Calculated properties

According to mBEEF, antimony incorporated on the silicon sublattice (Sb_{Si}) (next to 6 Ni and 2 Si) in PtNi3Si4 (P21/m) (1 out of 16) has a N(E) within ~0.4 eV of EF of 0.303 states/eV per atom.
At the HLE17 level, bismuth incorporated on the germanium sublattice (Bi_{Ge}) in ZnAl2GeN4 (I-42m) (1 out of 5) shows a computed largest spacing between adjacent energy levels near the Fermi level of 1.301 eV and a computed E_gap (HOMO-LUMO) of 0.512 eV.
According to PBEsol, the (100) surface of Cs2VF4 (I4/mmm) (8.5 Å film) (remark: not the ground state) has a surface energy γ of 0.37 J/m².
At the HSE06 level, neutral antisite silver on the platinum sublattice (Ag_{Pt}) in PtPdAgGa (P4mm) (32-atom supercell, elemental reference states) (remark: doubtful: it includes the strain energy of another functional's geometry) shows a ΔEf of 1.10 eV.
According to LDA, a neutral indium vacancy (V_{In}) in Ir7In (Fm-3m) (supercell of 32 atoms, under indium-rich conditions) (remark: doubtful) has a ΔEf of 1.47 eV.
At the BEEF-vdW level, a (001)-oriented RhPt2Pd8 surface (C2/m) (11.8 Å thick film) shows an electron work function of 5.18 eV.
According to PBEsol, Zn2SiSe4 (I-42d) has a mean atomic volume of 22.5 Å³/atom.
At the MACE-MPA-0+D3(BJ) (machine-learned potential) level, a neutral O interstitial in Mg2BrI3 (Pm) (24-atom cell, from the pure elements) shows a ΔEf of -1.00 eV.
At the r2SCAN level, dititanium nitride (Ti2N) (P-31m) shows a ΔHf of -1.40 eV/atom. Experimentally, Ti2N (P42/mnm) has a formation enthalpy of -397.4 kJ/mol (handbook value quoted as experimental).
According to PBEsol, a thin (001)-oriented layer of Au3Ag6In2 (~10 Å thick, indexed on the ordered crystal's axes, outermost Ag replaced by Cu) has an average nearest-neighbor distance ⟨dNN⟩ of 2.651 angstrom, a thickness between the outermost atoms of 8.233 angstrom and a nearest-neighbor distance between a substituted site and the rest of the film of 2.570 angstrom.
At the PBEsol level, Ba2N2At (C2/c) shows a θD^el of 193.4 K.
According to rVV10, a neutral Se vacancy (next to 1 In) in YInSe3 (P3m1) (35-atom cell, from the pure elements) has a ΔEf of 1.81 eV.
At the r2SCAN level, Ag substituting for Bi in Ni2In2Bi (P3m1) (1 in 6) shows an a of 4.463 angstrom, a unit-cell parameter c of 5.423 angstrom, an avg. dopant–NN distance (11 neighbors) of 2.909 angstrom and a per-atom volume change ΔV/V0 of -2.303 %.
According to LDA, a (010)-oriented Pd6ZnIn5 surface (C2/m) (13.7 Å thick film) (remark: doubtful: it includes the strain energy of another functional's geometry) has a surface energy γ of 1.16 J/m².
According to HSE06, a neutral germanium vacancy (V_{Ge}) in Ti5Ge2Si (Fmmm) (supercell size: 32 atoms) has a N(E) within ~0.4 eV of EF of 0.788 states/eV per atom.
At the PBEsol level, a (010)-oriented CaPdNiAl5 surface (Imm2) (10.9 Å thick film) shows a N(E) within ~0.2 eV of EF of 0.453 states/eV per atom.
According to LDA, a (001)-oriented ScGe3 surface (Cmcm) (3.8 Å thick film) has an electron work function of 4.25 eV.
At the HISS level, a (11-20)-oriented Mg3Ga surface (P-6m2) (4.8 Å thick film) shows a computed VBM–CBM gap of 0.00 eV.
At the r2SCAN level, SrCaNi4F12 (C2/m) (remark: doubtful) shows an electron effective mass of 6.38 mₑ.
At the PBEsol level, mercury incorporated on the silver sublattice (Hg_{Ag}) (site 2 of 2) in PtAgO2 (P2/m) (1 out of 6) (remark: doubtful: it relaxed to a cell whose proportions differ from the given one's by over 8%) shows a ΔE_sub of 0.35 eV.
According to HSE06, the (100) surface of InGa5N6 (C2) (14.6 Å film) has a computed VBM–CBM gap of 2.36 eV.
At the MACE-MPA-0 (machine-learned potential) level, a (311)-oriented fluorite-type platinum dialuminide surface (3.6 Å thick film) shows a surface energy γ of 1.51 J/m².
At the HSE06 level, lead incorporated on the aluminum sublattice (Pb_{Al}) (9-fold site) in La3Cu2Al3 (P21/m) (1 out of 12) shows a ΔE_sub of -0.68 eV.
According to HSE06+D3(BJ), NbMoS2Se2 (Pm) has a N(E) within ~0.4 eV of EF of 0.251 states/eV per atom.